Simulation summary

Q: What does PBE give for O replacing N (ON) (next to 6 Al) in ordered Sc0.25Al0.75N in Pm-3m (12.5% O)?
A: The a-axis length is 4.238 Å, the mean distance between the dopant and its 6 nearest neighbours is 2.173 Å and the relative change in volume per atom is 1.347 %.

Task: estimate the r²SCAN result for ordered Si2.5Ge0.5N4 in Pm.
Answer: a-axis length 7.659 Å, b 2.933 Å and c 7.685 Å

Task: estimate the r²SCAN result for AlB2-type B2Ti.
Answer: a-axis length 3.027 Å and c 3.229 Å
Experiment gives it a = 3.026, c = 3.213 Å (AlB2 type (C32), X-ray diffraction).

Task: estimate the PBEsol result for As replacing S (AsS) in PdSSe in Pca21 (1 in 8).
Answer: a-axis length 6.882 Å, b 5.782 Å, c 5.722 Å, mean distance between the dopant and its 3 nearest neighbours 2.436 Å and relative change in volume per atom -5.889 %

Task: estimate the PBEsol result for Pd in Fm-3m.
Answer: a-axis length 3.875 Å, ρ 12.15 g/cc, mean nearest-neighbor separation 2.740 Å and average distance from Pd to its 12 nearest neighbors 2.740 Å
Experimentally, Pd (Fm-3m) has a = 3.89 Å (fcc) and a density of 12 g/cm³ (at STP).

Task: estimate the r²SCAN result for Pb replacing Ge (PbGe) (site 1 of 3) in ordered Sn0.5Ge0.5 in P3m1 (1 in 12).
Answer: a-axis length 4.372 Å, c 10.80 Å, mean distance between the dopant and its 4 nearest neighbours 2.831 Å and relative change in volume per atom 2.626 %

Q: What does PBE give for B31 GeRh?
A: The a-axis length is 5.711 Å, the b is 3.357 Å, the c is 6.484 Å, the ρ is 9.379 g/cc, the mean nearest-neighbor separation is 2.495 Å and the shortest interatomic distance is 2.495 Å.
When it is measured, a = 5.704, b = 3.215, c = 6.504 Å (orthorhombic MnP-type, Pnma setting, single crystal X-ray diffraction, on the paper's own axes) and the density is 9.7 g/cm³ (orthorhombic).

Q: What does PBE give for AlAs3BGa in C2221?
A: The a-axis length is 5.498 Å, the b is 16.12 Å and the c is 5.415 Å.

Q: What does r²SCAN give for N substituting for O in Na2MoO4 in I41/amd (1 in 16)?
A: The a-axis length is 6.416 Å, the c is 9.101 Å, the mean shortest interatomic distance from the doping site is 1.844 Å and the relative change in volume per atom is 0.981 %.

Q: What does r²SCAN give for Bi replacing Pb (BiPb) in C15 Au2Pb (1 in 8)?
A: The a-axis length is 8.045 Å, the mean distance between the dopant and its 16 nearest neighbours is 3.367 Å and the relative change in volume per atom is 0.000 %.

Q: What does PBE give for Sb replacing Si (SbSi) (site 1 of 2) in GeN4Si2 in Cc (1 in 8)?
A: The a-axis length is 6.636 Å, the b is 9.552 Å, the c is 5.813 Å, the mean distance between the dopant and its 4 nearest neighbours is 2.120 Å and the relative change in volume per atom is 5.022 %.

Q: What does PBE give for a 2D form of S3Se3Sn2Ta?
A: The a-axis length is 3.649 Å, the b is 20.09 Å and the thickness t measured between outermost atomic centres is 3.349 Å.

Task: estimate the PBE result for Ge5SiTa3 in C2.
Answer: a-axis length 4.975 Å, b 8.615 Å, c 6.765 Å, ρ 10.70 g/cc, mean nearest-neighbor separation 2.649 Å and cell angle beta (conventional cell) 90.09 degrees

Q: What does PBE give for AlAsGaSb in R3m?
A: The a-axis length is 4.223 Å and the c is 20.76 Å.

Task: estimate the PBE result for Br replacing Se (BrSe) in ordered CdS0.5Se0.5 in P-4m2 (1 in 8).
Answer: a-axis length 4.300 Å, c 6.106 Å, mean distance between the dopant and its 4 nearest neighbours 2.927 Å and relative change in volume per atom 2.034 %

Q: What does PBE give for Se4Ti3 in P63/m?
A: The a-axis length is 9.927 Å and the c is 3.568 Å.